First-principles data

[r²SCAN+U] CuMn₂F₆ [P1̄]: atomic volume = 12.6 Å3/atom
[r2SCAN meta-GGA] BaSiO3 [Pna21]: atomic volume = 16.1 Å3/atom
[r2SCAN meta-GGA] SrNiAl₄Si₂ [P4/mmm]: atomic volume = 17.6 Å3/atom
[DFT (PBE)] PdSeO₃ [P2₁/m]: atomic volume = 16.9 Å3/atom; vs lab value: volume = 15.14 Å³/atom (193 K, diffraction)
[HSE06 hybrid DFT] BaZrF₆ [Fm3̄m]: atomic volume = 24.5 Å3/atom; vs lab value: BaZrF6 (Cmme): volume = 15.02 Å³/atom (293 K, diffraction)
[DFT (PBE)] Li₂WO₄ [Fddd]: atomic volume = 16.1 Å3/atom; vs lab value: Li2WO4 (C2/c): volume = 10.36 Å³/atom (diffraction)
[r²SCAN+rVV10] Cs2KSbF6 [P4/nmm]: atomic volume = 21.1 Å3/atom
[r2SCAN meta-GGA] CaSi₂ [I4₁/amd]: atomic volume = 20.5 Å3/atom; vs lab value: CaSi2 (P-3m1): volume = 22.25 Å³/atom (diffraction)
[r2SCAN meta-GGA] AcNbO₄ [I4₁/a]: atomic volume = 15.3 Å3/atom
[r²SCAN+U] BaMnSi₂O₆ [P2₁]: atomic volume = 13.8 Å3/atom
[r2SCAN meta-GGA] BaZnSn₂Se₆ [P1]: atomic volume = 29.7 Å3/atom
[r2SCAN meta-GGA] Ti₇In [P6̄m2]: atomic volume = 17.7 Å3/atom
[r2SCAN meta-GGA] Sc2Au2In [P42/mnm]: atomic volume = 20.2 Å3/atom
[HSE06 hybrid DFT] MgS [F4̄3m]: atomic volume = 22.7 Å3/atom; vs lab value: MgS (Fm-3m): volume = 17.61 Å³/atom (diffraction)
[DFT (PBE)] LuIr₃B [Pm3̄m]: atomic volume = 14.8 Å3/atom
[r2SCAN meta-GGA] CeZr₄N₅ [R3̄m]: atomic volume = 12.7 Å3/atom
[r2SCAN meta-GGA] CsReH₇ [P4/mmm]: atomic volume = 13.8 Å3/atom
[r2SCAN meta-GGA] Na2Co2Si2O7 [C2]: atomic volume = 12.7 Å3/atom
[r²SCAN+U] Be2Cr3F13 [R-3m]: atomic volume = 19.2 Å3/atom
[r2SCAN meta-GGA] Pb2Hg4CdF10 [P4/nmm]: atomic volume = 17.3 Å3/atom
[r2SCAN meta-GGA] MnFeRh₂Te₂ [P4̄m2]: atomic volume = 19.2 Å3/atom
[r2SCAN meta-GGA] Mg₂RuB₂ [P4/mbm]: atomic volume = 11.7 Å3/atom
[r²SCAN+rVV10] CsRbSnI₆ [P4̄n2]: atomic volume = 42.7 Å3/atom
[r2SCAN meta-GGA] Sr₂LuBiO₆ [P2₁/c]: atomic volume = 14.5 Å3/atom
[DFT (PBE)] CaIrSn3 [I4mm]: atomic volume = 25.8 Å3/atom
[DFT (PBE)] PbThCl6 [F222]: atomic volume = 57.8 Å3/atom
[r2SCAN meta-GGA] Co₂PtO₆ [P3̄1m]: atomic volume = 11.0 Å3/atom
[r²SCAN+D4] NH₄SbCl₆ [C2/c]: atomic volume = 18.5 Å3/atom; vs lab value: volume = 18.47 Å³/atom (diffraction)
[DFT (PBE)] Li3Ni2Ga3 [Pn-3m]: atomic volume = 12.8 Å3/atom
[r2SCAN meta-GGA] Fe₃Sb [Pm3̄m]: atomic volume = 14.3 Å3/atom
[r2SCAN meta-GGA] LaAuSn [P63mc], no spin: atomic volume = 26.4 Å3/atom
[DFT (PBE)] TaNbReB [Amm2]: atomic volume = 13.9 Å3/atom